Simulation summary

At the PBEsol level, ordered Ge$_{1.5}$Si$_{1.5}$N$_{4}$ [P-6, hexagonal] (-1% (0001) biaxial strain) shows an out-of-plane strain ε$_{⊥}$ for the (0001) orientation of 0.452 %.
At the PBE+D3 level, ordered Ga$_{0.75}$Al$_{0.25}$P [Amm2, orthorhombic] (remark: doubtful: the cell isn't fully relaxed) shows an electron band mass of 0.25 m0.
According to PBEsol, Ca$_{3}$ZnF$_{8}$ (calcium zinc fluoride) [Cmmm, orthorhombic] (-3.6% biaxial strain in (100), no Poisson relaxation) (remark: doubtful) has a harmonic mean of the directional hole effective masses of 4.260 m0.
According to AM05, NbCr$_{2}$Si$_{6}$ (niobium chromium silicide) [C222, orthorhombic] has an electronic DOS in a window of about ±0.2 eV centered on the Fermi energy of 0.444 states/eV per atom.
According to r²SCAN, Ni [Fm-3m, cubic] has a C$_{12}$ of 171.6 GPa, a C$_{44}$ of 142.5 GPa, a largest local spin magnetic moment μ$_{spin}$ of 0.751 Bohr magnetons, a Hill-averaged Poisson ratio of 0.291, a longitudinal sound speed in the polycrystalline material of 6.197 km s⁻¹ and a S-wave velocity of the polycrystalline material of 3.365 km s⁻¹. Experiment gives Ni (Fm-3m) a C12 of 147.3 GPa (fcc), a C44 of 124.2 GPa (fcc), an ordered moment of 0.6 μB (fcc, for Ni, 0 K, neutron diffraction), a Poisson's ratio of 0.31 (fcc), a longitudinal speed of sound of 6.04 km/s (polycrystal, 295 K) and a transverse speed of sound of 3 km/s (approximate).
At the PBE level, TiSi$_{3}$O$_{8}$ [C2, monoclinic] shows a calculated min. direct gap of 4.583 eV.
At the vdW-DF-C09 level, Li2AgBi [Pm-3m] (remark: doubtful: it includes the strain energy of another functional's geometry) shows an enthalpy of formation of -0.27 eV per atom.
According to PBEsol, Fe3PdN [Pm-3m] (+3% biaxial strain in the (001) plane) has a net magnetic moment μ of 1.62 μB/atom.